Calculated properties

r2SCAN predicts that Ba3Lu2O7 (No. 139) (remark: the magnetic order is undecided) has a site magnetic moment (max.) of 0.30 μB, a saturation magnetic polarisation J_s of 0.12 T, a spin polarization ratio at the Fermi energy (absolute value) of 90 % and an energy change from FM to the most stable non-FM ordering of 3 meV per magnetic atom. r2SCAN gives Sc2Fe3Ir (No. 194) a site magnetic moment (max.) of 2.70 μB, a saturation magnetic polarisation J_s of 0.82 T, a spin polarization ratio at the Fermi energy (absolute value) of 10 % and an energy change from FM to the most stable non-FM ordering of 52 meV per magnetic atom. r2SCAN gives FeTe2 (Pa-3) a site magnetic moment (max.) of 3.18 μB, a saturation magnetic polarisation J_s of 0.00 T, a spin polarization ratio at the Fermi energy (absolute value) of 0.00 % and an energy change from FM to the most stable non-FM ordering of -66 meV per magnetic atom. r2SCAN gives Fe8Ir (No. 139) a site magnetic moment (max.) of 2.88 μB, a saturation magnetic polarisation J_s of 2.39 T, a spin polarization ratio at the Fermi energy (absolute value) of 53 % and an energy change from FM to the most stable non-FM ordering of 262 meV per magnetic atom. r2SCAN gives face-centered cubic Co a site magnetic moment (max.) of 1.95 μB, a saturation magnetic polarisation J_s of 1.98 T, a spin polarization ratio at the Fermi energy (absolute value) of 59 % and an energy change from FM to the most stable non-FM ordering of 266.9 meV per magnetic atom. In the lab, Co (Fm-3m) shows a saturation magnetisation of 1.759 T (γ). In the lab, Co (cubic close-packed (fcc), nanocrystalline, Fm-3m) shows an ordered moment of 1.8 μB (film, 21.6 nm, for Co, 300 K, SQUID magnetometry). r2SCAN predicts that LiNd2RuO6 (No. 14) (remark: 4f moments left out) has a site magnetic moment (max.) of 1.56 μB, a saturation magnetic polarisation J_s of 0.00 T and an energy change from FM to the most stable non-FM ordering of -16 meV per magnetic atom. r2SCAN predicts that MnFeAl (No. 62) has a site magnetic moment (max.) of 3.33 μB, a saturation magnetic polarisation J_s of 1.66 T, a spin polarization ratio at the Fermi energy (absolute value) of 35 % and an energy change from FM to the most stable non-FM ordering of 98 meV per magnetic atom. PBE0 gives Pb8Ge7RuF48 (No. 2) (remark: the magnetic order is undecided) a site magnetic moment (max.) of 1.20 μB and a saturation magnetic polarisation J_s of 0.02 T. r2SCAN+rVV10 predicts that CoGe3S8F48 (C2/m) (remark: the magnetic order is undecided) has a site magnetic moment (max.) of 3.36 μB, a saturation magnetic polarisation J_s of 0.07 T and an energy change from FM to the most stable non-FM ordering of 0.0 meV per magnetic atom. r2SCAN gives La5Si3 (No. 193) a site magnetic moment (max.) of 0.21 μB, a saturation magnetic polarisation J_s of 0.12 T, a spin polarization ratio at the Fermi energy (absolute value) of 34 % and an energy change from FM to the most stable non-FM ordering of 14 meV per magnetic atom. PBE0 predicts that Zn7NiHf8F48 (No. 148) (remark: the magnetic order is undecided) has a site magnetic moment (max.) of 1.79 μB and a saturation magnetic polarisation J_s of 0.02 T. r2SCAN predicts that Bi12MnIn3O28 (No. 1) (remark: the magnetic order is undecided) has a site magnetic moment (max.) of 2.39 μB, a saturation magnetic polarisation J_s of 0.04 T and an energy change from FM to the most stable non-FM ordering of 0.0 meV per magnetic atom. r2SCAN gives Co4Rh (No. 11) a site magnetic moment (max.) of 2.02 μB, a saturation magnetic polarisation J_s of 1.67 T, a spin polarization ratio at the Fermi energy (absolute value) of 65 % and an energy change from FM to the most stable non-FM ordering of 111 meV per magnetic atom. r2SCAN gives SnVO4 (No. 65) a site magnetic moment (max.) of 0.82 μB, a saturation magnetic polarisation J_s of 0.18 T and an energy change from FM to the most stable non-FM ordering of 2 meV per magnetic atom. r2SCAN predicts that Ba8Ta7MoO16N8 (No. 99) has a site magnetic moment (max.) of 0.39 μB, a saturation magnetic polarisation J_s of 0.00 T and an energy change from FM to the most stable non-FM ordering of -18 meV per magnetic atom. r2SCAN predicts that FeRhAs4 (No. 10) has a site magnetic moment (max.) of 1.04 μB, a saturation magnetic polarisation J_s of 0.00 T, a spin polarization ratio at the Fermi energy (absolute value) of 0.00 % and an energy change from FM to the most stable non-FM ordering of -8 meV per magnetic atom. r2SCAN predicts that La17Sn6ReO36 (P1) (remark: the magnetic order is undecided) has a site magnetic moment (max.) of 0.78 μB, a saturation magnetic polarisation J_s of 0.02 T and an energy change from FM to the most stable non-FM ordering of 0.0 meV per magnetic atom. r2SCAN+rVV10 predicts that Sc3Mg3In2 (No. 123) (remark: the magnetic order is undecided) has a site magnetic moment (max.) of 0.37 μB, a saturation magnetic polarisation J_s of 0.00 T, a spin polarization ratio at the Fermi energy (absolute value) of 0.00 % and an energy change from FM to the most stable non-FM ordering of -8 meV per magnetic atom. r2SCAN predicts that Nb8Fe (No. 69) has a site magnetic moment (max.) of 2.21 μB, a saturation magnetic polarisation J_s of 0.00 T, a spin polarization ratio at the Fermi energy (absolute value) of 0.00 % and an energy change from FM to the most stable non-FM ordering of -22 meV per magnetic atom. r2SCAN+U predicts that SrMg4Fe3P16O48 (P-1) (remark: the magnetic order is undecided) has a site magnetic moment (max.) of 3.51 μB, a saturation magnetic polarisation J_s of 0.05 T and an energy change from FM to the most stable non-FM ordering of -1 meV per magnetic atom. r2SCAN gives NdThCo4 (No. 47) (remark: 4f moments left out) a site magnetic moment (max.) of 1.72 μB, a saturation magnetic polarisation J_s of 0.00 T, a spin polarization ratio at the Fermi energy (absolute value) of 0.00 % and an energy change from FM to the most stable non-FM ordering of -34 meV per magnetic atom. r2SCAN+U predicts that Co8SbO4(PO4)3F4 (No. 1) (remark: the magnetic order is undecided) has a site magnetic moment (max.) of 2.65 μB, a saturation magnetic polarisation J_s of 0.00 T and an energy change from FM to the most stable non-FM ordering of -7 meV per magnetic atom. r2SCAN gives Hf24FeGe15 (Imm2) a site magnetic moment (max.) of 2.46 μB, a saturation magnetic polarisation J_s of 0.00 T, a spin polarization ratio at the Fermi energy (absolute value) of 0.00 % and an energy change from FM to the most stable non-FM ordering of -12 meV per magnetic atom. r2SCAN predicts that VSi23O48 (No. 5) (remark: the magnetic order is undecided) has a site magnetic moment (max.) of 0.73 μB, a saturation magnetic polarisation J_s of 0.01 T and an energy change from FM to the most stable non-FM ordering of 0.0 meV per magnetic atom.